Calculated properties

## Cs2TiW3O12 [No. 166]
HSE results
theoretical Eg (direct): 3.96 eV
theoretical band gap including spin-orbit coupling: 3.68 eV
experiment: CsTi0.5W1.5O6 (alloy, Fd-3m): band gap = 3.5 eV (diffuse reflectance)

## SrBe2N2 [I4/mcm]
HSE results
theoretical Eg (direct): 3.18 eV
theoretical band gap including spin-orbit coupling: 3.06 eV

## potassium digermanate [No. 9]
HSE results
theoretical Eg (direct): 4.90 eV
density ρ: 3.26 g/cm³
E_compound − E_competing phases: 4 meV atom⁻¹

## BeCdSi2P4 [I-4]
HSE results
theoretical Eg (direct): 2.05 eV

## HfSeS [P3m1]
r2SCAN+rVV10 results
theoretical Eg (direct): 1.91 eV

## KNO2 [P21/c]
HSE results
theoretical Eg (direct): 4.56 eV

## Tl2Ti4SbO4(PO4)5 [No. 5]
HSE results
theoretical Eg (direct): 4.13 eV
theoretical band gap including spin-orbit coupling: 4.13 eV
density ρ: 4.38 g/cm³
E_compound − E_competing phases: 32 meV atom⁻¹

## half-Heusler ScPdSb [F-43m]
HSE results
theoretical Eg (direct): 1.42 eV
theoretical band gap including spin-orbit coupling: 0.39 eV
experiment: band gap = 0.23 eV

## chalcopyrite ZnSiSb2
HSEsol results
theoretical Eg (direct): 1.38 eV
density ρ: 5.22 g/cm³
E_compound − E_competing phases: 40 meV atom⁻¹

## TiV2O4 [No. 65]
HSE results
theoretical Eg (direct): 1.38 eV

## CsCdP [No. 129]
HSE results
theoretical Eg (direct): 1.14 eV
theoretical band gap including spin-orbit coupling: 1.06 eV

## CuInSiS4 [No. 82]
r2SCANh results
theoretical Eg (direct): 2.69 eV
theoretical band gap including spin-orbit coupling: 2.62 eV
density ρ: 3.65 g/cm³
E_compound − E_competing phases: -7 meV atom⁻¹

## zircon-type ZrSiO4
HSE results
theoretical Eg (direct): 6.79 eV
theoretical band gap including spin-orbit coupling: 6.49 eV
experiment: band gap = 7.1 eV (estimate from synchrotron-excited luminescence spectra)

## HfSnO4 [P2/c]
HSE results
theoretical Eg (direct): 5.25 eV
theoretical band gap including spin-orbit coupling: 5.21 eV

## Sr8As5I [No. 82]
r2SCAN+rVV10 results
theoretical Eg (direct): 1.91 eV

## GeSb2Se4 [No. 160]
HSE results
theoretical Eg (direct): 0.32 eV
theoretical band gap including spin-orbit coupling: 0.11 eV

## TmCuMo2O8 [P2/c]
HSE results
remark: 4f levels left out
theoretical Eg (direct): 2.17 eV
theoretical band gap including spin-orbit coupling: 1.92 eV

## SrSn3Te4 [No. 123]
HSE results
theoretical Eg (direct): 0.53 eV
theoretical band gap including spin-orbit coupling: 0.27 eV

## BaCu2SnSe4 [Ama2]
HSE results
theoretical Eg (direct): 1.53 eV
theoretical band gap including spin-orbit coupling: 1.46 eV
experiment: band gap = 1.72 eV (orthorhombic), band gap = 1.8 eV

## CuGaTeSe [Cc]
r²SCAN results
theoretical Eg (direct): 0.62 eV
experiment: CuGaTeSe (I-42d): band gap = 1.5 eV (film, optical transmittance and reflectance)

## monoclinic GaTe [C2/m]
HSE results
theoretical Eg (direct): 1.44 eV
experiment: band gap = 1.8 eV (layered, 0 K)

## stillwellite-type calcium borophosphate
HSE results
theoretical Eg (direct): 7.38 eV

## B8 barium oxide
HSE results
theoretical Eg (direct): 3.84 eV
density ρ: 6.23 g/cm³
E_compound − E_competing phases: 23 meV atom⁻¹
experiment: BaO (NaCl type, Fm-3m): smallest direct gap = 3.98 eV (single crystal, 2 K, direct gap at X point); BaO (rock salt, Fm-3m): density = 6.001 g/cm³ (296 K, X-ray density)

## La5B4N9 [No. 57]
HSE results
theoretical Eg (direct): 2.20 eV

## LiIn7Nb8F48 [No. 148]
HSE results
theoretical Eg (direct): 3.74 eV

## La3GaO6 [No. 36]
r²SCAN results
theoretical Eg (direct): 4.55 eV
theoretical band gap including spin-orbit coupling: 4.44 eV

## AgCuAl2Te2Se2 [C2]
HSE results
theoretical Eg (direct): 1.90 eV
theoretical band gap including spin-orbit coupling: 1.76 eV

## SrGeSe2 [Pmc21]
HSE results
theoretical Eg (direct): 1.22 eV
theoretical band gap including spin-orbit coupling: 1.10 eV

## gamma-tricalcium phosphate
HSE results
theoretical Eg (direct): 7.48 eV

## LiAgTiF6 [P321]
HSE results
theoretical Eg (direct): 4.07 eV

## LiNiSnO4 [No. 74]
HSE results
theoretical Eg (direct): 2.55 eV
density ρ: 5.40 g/cm³
E_compound − E_competing phases: 40 meV atom⁻¹

## Ag2MgSiS4 [No. 121]
HSE results
theoretical Eg (direct): 2.74 eV
theoretical band gap including spin-orbit coupling: 2.64 eV